Computed values

1. scheelite-type SmAsO4, -3.6% uniaxial strain along [100]: GGA-PBEsol c 11.43 Å, crystal density 6.610 g/cm3, average nearest-neighbor distance ⟨d_NN⟩ 1.827 Å, shortest O–neighbor distance in the first coordination shell 1.715 Å, maximum first-shell bond length around oxygen 1.721 Å, mean transverse normal strain 1.413 %
2. hafnon (HfSiO4), +2.4% uniaxial strain along [100]: GGA-PBE c 5.974 Å, crystal density 6.658 g/cm3, average nearest-neighbor distance ⟨d_NN⟩ 1.725 Å, shortest O–neighbor distance in the first coordination shell 1.641 Å, maximum first-shell bond length around oxygen 1.643 Å, mean transverse normal strain -0.376 %; vs expt.: HfSiO4 (zircon-type tetragonal, I41/amd): a = 6.571, c = 5.972 Å (ceramic, 300 K, X-ray diffraction); unstrained HfSiO4 (tetragonal, I41/amd): density = 7 g/cm³ (298 K)
3. Cu1 In1 O1 (Cmme), at 6 GPa: GGA-PBEsol c 3.251 Å, crystal density 7.452 g/cm3, average nearest-neighbor distance ⟨d_NN⟩ 1.993 Å, shortest In–neighbor distance in the first coordination shell 2.273 Å, maximum first-shell bond length around indium 2.273 Å
4. Au1 I2 Li1 (R3m): GGA-PBEsol (remark: doubtful) c 21.45 Å
5. Hf1 N4 Ti3 (P4/mmm), +1.5% biaxial strain in the (100) plane: GGA-PBE c 8.787 Å, crystal density 7.511 g/cm3, average nearest-neighbor distance ⟨d_NN⟩ 2.125 Å, shortest Ti–neighbor distance in the first coordination shell 2.057 Å, maximum first-shell bond length around titanium 2.337 Å, ε_zz (z normal to the (100) plane) -0.890 %
6. YScInN3 (I4mm), -2% biaxial strain in the (100) plane: GGA-PBE c 13.88 Å, crystal density 6.269 g/cm3, average nearest-neighbor distance ⟨d_NN⟩ 2.253 Å, shortest In–neighbor distance in the first coordination shell 2.251 Å, maximum first-shell bond length around indium 2.474 Å, ε_zz (z normal to the (100) plane) 1.176 %
7. Cd1 Cl2 (R-3m), +0.75% uniaxial strain along [1-100]: PBE+D3(BJ) c 17.42 Å, crystal density 4.047 g/cm3, average nearest-neighbor distance ⟨d_NN⟩ 2.653 Å, shortest Cd–neighbor distance in the first coordination shell 2.653 Å, maximum first-shell bond length around cadmium 2.664 Å, mean transverse normal strain -0.246 %; vs expt.: unstrained Cd1 Cl2 (hexagonal, R-3m): a = 3.854, c = 17.46 Å, density = 4.047 g/cm³ (298 K)
8. alpha-BeSO4, -1% uniaxial strain along [110]: GGA-PBEsol c 6.946 Å, crystal density 2.473 g/cm3, average nearest-neighbor distance ⟨d_NN⟩ 1.500 Å, shortest O–neighbor distance in the first coordination shell 1.477 Å, maximum first-shell bond length around oxygen 1.620 Å, mean transverse normal strain 0.079 %; vs expt.: unstrained BeSO4 (I-4): a = 4.49, c = 6.9 Å (diffraction), density = 2.44 g/cm³ (298 K)
9. As2 Ga1 In3 N2 (P-4m2), +2% biaxial strain in the (100) plane: GGA-PBEsol c 22.40 Å, crystal density 6.095 g/cm3, average nearest-neighbor distance ⟨d_NN⟩ 2.276 Å, shortest N–neighbor distance in the first coordination shell 2.094 Å, maximum first-shell bond length around nitrogen 2.244 Å, ε_zz (z normal to the (100) plane) -2.486 %
10. hexagonal diamond Si (P63/mmc), +1% biaxial strain in the (10-10) plane: GGA-PBE c 6.426 Å, crystal density 2.249 g/cm3, average nearest-neighbor distance ⟨d_NN⟩ 2.366 Å, shortest Si–neighbor distance in the first coordination shell 2.366 Å, maximum first-shell bond length around silicon 2.399 Å, ε_zz (z normal to the (10-10) plane) -0.438 %; vs expt.: unstrained Si (diamond type, Fd-3m): density = 2.33 g/cm³; unstrained Si (δ, hP4, P63/mmc): a = 3.8, c = 6.28 Å (metastable, decompressed from β-Si)
11. Mn2 Ni1 Zn1 (P4/mmm), -1% uniaxial strain along [100]: GGA-PBE c 6.154 Å, crystal density 7.386 g/cm3, average nearest-neighbor distance ⟨d_NN⟩ 2.552 Å, shortest Zn–neighbor distance in the first coordination shell 2.630 Å, maximum first-shell bond length around zinc 3.077 Å, mean transverse normal strain 0.474 %
12. Mo2 N3 Zr1 (P6322), -2.4% biaxial strain in the (11-20) plane: DFT-LDA c 5.567 Å, crystal density 8.906 g/cm3, average nearest-neighbor distance ⟨d_NN⟩ 2.147 Å, shortest Mo–neighbor distance in the first coordination shell 2.125 Å, maximum first-shell bond length around molybdenum 2.212 Å, ε_zz (z normal to the (11-20) plane) 2.510 %
13. body-centered tetragonal ZnO, -0.75% uniaxial strain along [100]: GGA-PBEsol c 3.256 Å, crystal density 5.456 g/cm3, average nearest-neighbor distance ⟨d_NN⟩ 1.941 Å, shortest Zn–neighbor distance in the first coordination shell 1.941 Å, maximum first-shell bond length around zinc 2.013 Å, mean transverse normal strain 0.282 %; vs expt.: unstrained ZnO (P63mc): density = 5.61 g/cm³ (theoretical density)
14. Cl6 Cs2 Li1 Lu1 (R-3m), +1.2% uniaxial strain along [11-20]: DFT-LDA c 35.31 Å, crystal density 4.209 g/cm3, average nearest-neighbor distance ⟨d_NN⟩ 2.686 Å, shortest Cl–neighbor distance in the first coordination shell 2.410 Å, maximum first-shell bond length around chlorine 2.607 Å, mean transverse normal strain -0.340 %
15. Be2 C2 Ta1 V1 (P-6m2), +1.5% biaxial strain in the (10-10) plane: GGA-PBEsol c 6.356 Å, crystal density 8.681 g/cm3, average nearest-neighbor distance ⟨d_NN⟩ 1.962 Å, shortest V–neighbor distance in the first coordination shell 2.306 Å, maximum first-shell bond length around vanadium 2.407 Å, ε_zz (z normal to the (10-10) plane) -0.902 %
16. Co1 Cu1 Ni1 (I4mm), +2% biaxial strain in the (100) plane: GGA-PBEsol c 10.79 Å, crystal density 9.118 g/cm3, average nearest-neighbor distance ⟨d_NN⟩ 2.431 Å, shortest Co–neighbor distance in the first coordination shell 2.429 Å, maximum first-shell bond length around cobalt 2.554 Å, ε_zz (z normal to the (100) plane) -1.248 %
17. O6 Ru1 Sn1 Sr2 (I4/m): r²SCAN (remark: doubtful) c 8.067 Å, avg. NN distance at the Sn site (6 neighbors) 2.057 Å
18. Sn2GeSiO8 (I-4), +1.5% biaxial strain in the (100) plane: GGA-PBEsol c 10.86 Å, crystal density 6.297 g/cm3, average nearest-neighbor distance ⟨d_NN⟩ 1.789 Å, shortest Sn–neighbor distance in the first coordination shell 2.063 Å, maximum first-shell bond length around tin 2.300 Å, ε_zz (z normal to the (100) plane) -1.413 %
19. YSc2In2N5 (R3m), +1.5% uniaxial strain along [11-20]: GGA-PBEsol c 39.30 Å, crystal density 6.384 g/cm3, average nearest-neighbor distance ⟨d_NN⟩ 2.276 Å, shortest Sc–neighbor distance in the first coordination shell 2.240 Å, maximum first-shell bond length around scandium 2.323 Å, mean transverse normal strain -0.350 %
20. Bi2 Ga1 O6 Sc1 (R3), -0.8% uniaxial strain along [11-20]: GGA-PBE c 14.34 Å, crystal density 7.825 g/cm3, average nearest-neighbor distance ⟨d_NN⟩ 2.070 Å, shortest Sc–neighbor distance in the first coordination shell 2.050 Å, maximum first-shell bond length around scandium 2.233 Å, mean transverse normal strain 0.302 %
21. Pb1 Sc2 Zn1 (P4/mmm), +1.5% uniaxial strain along [100]: GGA-PBEsol c 6.801 Å, crystal density 7.297 g/cm3, average nearest-neighbor distance ⟨d_NN⟩ 2.952 Å, shortest Zn–neighbor distance in the first coordination shell 2.909 Å, maximum first-shell bond length around zinc 2.909 Å, mean transverse normal strain -0.683 %
22. P1 Ta1 (I41md), -1.5% uniaxial strain along [100]: GGA-PBEsol c 11.36 Å, crystal density 11.41 g/cm3, average nearest-neighbor distance ⟨d_NN⟩ 2.510 Å, shortest Ta–neighbor distance in the first coordination shell 2.505 Å, maximum first-shell bond length around tantalum 2.516 Å, mean transverse normal strain 0.515 %; vs expt.: unstrained P1 Ta1 (body-centred tetragonal, non-centrosymmetric, I41md): a = 3.32, c = 11.34 Å (single crystal, 300 K, x-ray diffraction); unstrained P1 Ta1 (tetragonal, I41md): density = 11.15 g/cm³
23. As1 Os1 Ti1 (P31m): GGA-PBEsol (remark: doubtful: the cell's symmetry or starting geometry may have kept it from a lower structure) c 3.801 Å
24. ZrOS (P-4m2): GGA-PBEsol (remark: doubtful) c 8.256 Å